r2SCAN run on InGa4Al2As7 (R3m) finished: formation enthalpy = -0.48 eV atom⁻¹
revPBE0 run on AlS (P-3m1) finished: computed band-gap energy = 3.12 eV
PBEsol run on CuAuNiSn2 (P3m1) finished: volumetric mass density = 10.65 g/cc, nearest-neighbor distance averaged over all atoms = 2.563 Å, unit-cell edge length a = 4.371 Å, lattice parameter c = 5.247 Å, average nearest-neighbor distance at the 11-coordinate Ni site = 2.721 Å
MS0 run on RuLaGe (P4/nmm) (remark: doubtful: it includes the strain energy of another functional's geometry) finished: formation enthalpy = -0.75 eV atom⁻¹
r2SCAN run on Pb4PdPtBa2 (Amm2), on the lattice of Ba2PtPdSn4 finished: DOS near EF (about ±0.2 eV) = 0.385 states/eV per atom
PBEsol run on Ti3Hf2CN4 (I4mm), -3% biaxial strain in the (110) plane, other dimensions held finished: DOS near EF (about ±0.2 eV) = 0.322 states/eV per atom, strain energy per atom = 46.18 meV atom⁻¹, ⟨σ∥⟩ (tension positive) = -25.45 GPa
r2SCAN+SOC run on WV2ZrN2 (I-4m2) (remark: doubtful: it includes the strain energy of another functional's geometry) finished: formation enthalpy = -0.89 eV atom⁻¹
PET-OMat-S (machine-learned potential) run on InB3NP3 (Pm), at 9 GPa finished: volume per atom = 12.4 Å³ per atom
PET-OMat-S (machine-learned potential) run on WLi4Cs2O6 (P-3m1) (remark: without LO-TO splitting) finished: ω_max(Γ) = 742 cm⁻¹
MS1 run on NaLi2CrF6 (R-3), on the lattice of NaLi2MoF6 finished: magnetization M = 0.30 μB per atom
HSE06 run on InPt7 (Fm-3m) (remark: doubtful) finished: DOS near EF (about ±0.2 eV) = 0.853 states/eV per atom
PBEsol+SOC run on Ir7Co (Fm-3m) finished: DOS near EF (about ±0.2 eV) = 1.158 states/eV per atom, maximum spin magnetic moment on a single atom = 0.854 μB, max. abs. orbital moment on a single atom = 0.059 μB
r2SCAN run on TlSeO2F (P21/m) finished: formation enthalpy = -1.21 eV atom⁻¹
RS-DDH run on In2LaNaI6 (R3) finished: computed smallest direct gap = 3.594 eV
r2SCAN run on Ta3AlC4 (C2/m) finished: average nearest-neighbor distance at the 6-coordinate Al site = 2.180 Å
PBEsol+DMFT run on MnIr (P4/mmm), +0.5% biaxial strain in the (001) plane finished: maximum long-time d-shell magnetic moment in the paramagnetic phase = 1.937 μB, largest instantaneous d-shell moment m_inst = 2.708 μB, quasiparticle mass renormalization = 3.920
PBEsol run on Mn4N3 (I4/mmm) finished: DOS near EF (about ±0.2 eV) = 0.787 states/eV per atom, degree of spin polarisation around EF = 9.74 %, maximum spin magnetic moment on a single atom = 2.348 μB
WC run on Zn2Mg (C2/c), +1% biaxial strain in the (001) plane finished: volume per atom = 15.9 Å³ per atom; vs expt.: unstrained Zn2Mg (P63/mmc): volume 16.23 Å³/atom (diffraction)
HSE06 run on LaAu4Cd3 (P4/mmm) finished: formation enthalpy = -0.30 eV atom⁻¹
rVV10 run on C3H6Cl6Si3 (P-1), at 0.5 GPa finished: volume per atom = 15.8 Å³ per atom; vs expt.: C3H6Cl6Si3 (P-1) at ambient pressure: volume 17.37 Å³/atom (293 K, diffraction)
r2SCAN+D4 run on C12H14N4O6Zn (P-1), at 2 GPa finished: volume per atom = 8.5 Å³ per atom; vs expt.: C12H14N4O6Zn (P-1) at ambient pressure: volume 10.34 Å³/atom (273 K, diffraction)
r2SCAN run on Mn2Hg5Ga (Pbam) (remark: not the ground state) finished: magnetization M = 0.00 μB per atom
r2SCAN+D3(BJ) run on W2NbS8 (P-3m1) finished: formation enthalpy = -0.51 eV atom⁻¹
optPBE-vdW run on Fe8PtPdCo2 (C2/m) finished: computed band-gap energy = 0.00 eV